L12 Au3Cu by RPBE -> Hill shear modulus 26.46 GPa, Young's modulus (Voigt–Reuss–Hill average) 73.89 GPa, C11 135.6 GPa, C12 110.4 GPa, C44 43.27 GPa, Poisson's ratio ν_H in the Hill approximation 0.396
MgZnO2 [R-3m], -2.25% uniaxial strain along [0001], other dimensions held by r2SCAN meta-GGA -> calculated smallest direct gap 3.933 eV; vs experimental value: MgZnO2 (alloy, P63mc): band gap 4.5 eV (film)
iridium nickel silicide IrNi3Si4 [Pm], +1% biaxial strain in the (100) plane by DFT (PBE) -> lattice parameter a 5.209 angstrom, length of lattice vector b 3.394 angstrom, unit-cell edge length c 5.891 angstrom, density 7.663 g/cm^3, mean nearest-neighbour (NN) spacing 2.330 angstrom, shortest bond length from Ir to its first coordination sphere 2.368 angstrom
NaCl-type InSb, +1% uniaxial strain along [111] by DFT (PBEsol) -> lattice parameter a 6.039 angstrom, density 7.135 g/cm^3, mean nearest-neighbour (NN) spacing 3.020 angstrom, shortest bond length from In to its first coordination sphere 3.020 angstrom, longest In–X distance (X = first-shell neighbor) 3.020 angstrom, mean transverse strain ε_trans -0.489 %; vs experimental value: unstrained InSb (F-43m): density 5.775 g/cm³ (298 K)
Ga2In2Sb3As [R3m] by PET-OMat-S (machine-learned potential) -> E_form -0.15 eV/atom
Si2SnGe [P31m], -3% biaxial strain in the (0001) plane by DFT (PBE) (remark: doubtful: so small a gap may close between the k-points) -> calculated energy gap 0.04 eV
Ru2PtNi [P2/m] by DFT (PBE) -> shortest bond length from Ni to its first coordination sphere 2.666 angstrom, longest Ni–X distance (X = first-shell neighbor) 2.692 angstrom
Hg3CdSTe3 [Pmm2], +0.75% uniaxial strain along [100] by Stillinger-Weber (force field) -> atomic volume 31.4 Å^3/atom
Ta2Ga3 intermetallic [P4/m] by PW91 -> electronic density of states near the Fermi level (within about 0.2 eV) 0.476 states/eV per atom
tin cadmium fluoride SnCdF4 [R-3m] by DFT (PBE) -> E_form -2.19 eV/atom
MnFeNi2 intermetallic [P4/mmm] by MACE-MPA-0 (machine-learned potential) -> atomic volume 11.6 Å^3/atom
Zr3Si3N8 [P-6], on the lattice of Ge3Si3N8 by HSE06@PBE (remark: doubtful: a control may not isolate what it is meant to, or may not be quite as described) -> calculated energy gap 2.12 eV
cubic BAs [F-43m] by GFN1-xTB (tight binding) -> electron effective mass m* 0.35 m₀
ordered ZnS0.5Se0.5 [P3m1], -3.6% biaxial strain in the (0001) plane, other dimensions held by MACE-MPA-0 (machine-learned potential) -> energy difference ΔE with respect to the unstrained lattice 29.37 meV per atom, average of the two in-plane principal stresses (tension taken as positive) -6.459 GPa
tin zirconium titanium sulfide SnZrTiS6, nanosheet by r2SCAN meta-GGA -> EA 5.96 eV
potassium lanthanum tin oxide KLaSn2O6 [P4/mmm], at 2.5 GPa by WC -> atomic volume 13.5 Å^3/atom
barium aluminum tantalum oxide Ba2AlTaO6 [Fm-3m] by r²SCAN+rVV10 (remark: doubtful) -> harmonic mean of the directional hole effective masses 1.214 m₀
rubidium gold bromide RbAu2Br3 [Cmcm] by DFT (PBE) -> atomic volume 34.3 Å^3/atom
silver indium tantalum oxide Ag2InTaO5 [P4mm], at 15 GPa by DFT (PBE) -> calculated energy gap 0.00 eV
hafnium tin sulfide HfSn3S8, nanosheet, -1% biaxial strain in its plane by r2SCAN meta-GGA -> EA 5.71 eV
ordered Ge0.125Si0.875 [P-43m], -2.25% biaxial strain in the (001) plane, other dimensions held by HSE06@PBE -> calculated smallest direct gap 0.783 eV
Li2Ga [Cmcm], +1% biaxial strain in the (010) plane by SCAN -> electronic density of states near the Fermi level (within about 0.2 eV) 0.227 states/eV per atom
gold carbide Au2C [P4_2/mnm] by DFT (PBEsol) -> E_form 1.40 eV/atom
lithium tantalum niobium oxide Li2TaNbO6 [R3], +3% uniaxial strain along [0001] by PET-OMAD-S (machine-learned potential) -> energy difference ΔE with respect to the unstrained lattice 5.941 meV per atom, uniaxial stress (+ tensile, − compressive) 5.993 GPa